First-principles data

Task: estimate the DFT-PBEsol result for distrontium silicide (space group Pnma).
Answer: formation enthalpy -0.4 eV per atom
In the lab, it shows a formation enthalpy of -119.1 kJ/mol (powder, 298 K, Knudsen effusion mass spectrometry and weight loss).